Computed values

Formula & Space group & Case & Functional & Remark & top zone-centre optical mode [1/cm] & experimental value \\
\hline
PtAl & #221 & lattice parameters set to NiAl values & PET-MAD-S 1.6 (machine-learned potential) & without LO-TO splitting & 369 & - \\
SnGeO₄ & #65 & uniaxial [010] strain of +1.5% & rigid-ion Morse (force field) & without LO-TO splitting & 901 & - \\
Al₃PAsSb & #156 & +2.25% [0001]/[11-20] shear strain & r²SCAN & without LO-TO splitting & 433 & - \\
InCrV2O8 & C2/m & - & PET-OMat-S (machine-learned potential) & without LO-TO splitting & 904 & - \\
rock-salt ScN & Fm-3m & +1.5% uniaxial strain along [001], other dimensions held & optB88-vdW & without LO-TO splitting & 283 & ScN (Fm-3m): highest zone-centre phonon = 340.7 cm⁻¹ (film, spectroscopic ellipsometry) \\
CaAl2Si2 & P-3m1 & +1% biaxial strain in the (0001) plane & GGA-PBE & without LO-TO splitting & 362 & - \\
YInN₂ & #129 & +1.5% equibiaxial strain in (001) & GGA-PBE & without LO-TO splitting & 601 & - \\
Al₃V₃N₈ & #174 & - & MACE-MPA-0 (machine-learned potential) & without LO-TO splitting & 791 & - \\
HfSc₃N₄ & #221 & - & MACE-MPA-0 (machine-learned potential) & without LO-TO splitting & 503 & - \\
2H-CuAlO2 & P63/mmc & - & GGA-PBEsol & without LO-TO splitting & 834 & CuAlO2 (rhombohedral delafossite, R-3m): highest zone-centre phonon = 767.2 cm⁻¹ (Raman spectroscopy) \\
ScYN₂ & #123 & - & r²SCAN & without LO-TO splitting & 530 & - \\
FeSi-type RuSi & #198 & P = 1.5 GPa & GGA-PBEsol & without LO-TO splitting & 452 & - \\
fluorite-type CoSi2 & Fm-3m & -0.5% uniaxial strain along [111] & PET-OMAD-S (machine-learned potential) & without LO-TO splitting & 343 & - \\
ScTlS2 & P63/mmc & - & GGA-PBEsol & without LO-TO splitting & 360 & - \\
hexagonal-diamond Ge & - & -2.4% equibiaxial strain in (10-10) & MACE-MPA-0+D3(BJ) (machine-learned potential) & without LO-TO splitting & 302 & unstrained Ge (4-layer polytype, P63/mmc): highest zone-centre phonon = 299 cm⁻¹ (powder, Raman) \\
CaGa₂Se₄ & #82 & - & LDA & without LO-TO splitting & 268 & - \\
Ba₂ZrTiO₆ & #225 & -1% equibiaxial strain in (001) & PET-OMat-S (machine-learned potential) & without LO-TO splitting & 761 & - \\
CoPtB & #46 & - & PET-OMat-S (machine-learned potential) & without LO-TO splitting & 520 & - \\
Cs₂Pb₂Cl₃Br₃ & #47 & - & SevenNet-0 (machine-learned potential) & without LO-TO splitting & 200 & - \\
LiInCo4Se8 & F-43m & - & PET-OMat-S (machine-learned potential) & without LO-TO splitting & 273 & - \\
NbSe₂ & - & two-dimensional crystal & GGA-PBEsol & without LO-TO splitting & 295 & - \\
h-BN & P63/mmc & - & rev-vdW-DF2 & without LO-TO splitting & 1346 & highest zone-centre phonon = 1366 cm⁻¹ (hexagonal, AA' stacking, Raman spectroscopy) \\
marcasite-type FeSe₂ & - & - & GGA-PBE & without LO-TO splitting & 309 & - \\
KSbSe₂ & #13 & - & PET-MAD-S 1.6 (machine-learned potential) & without LO-TO splitting & 218 & - \\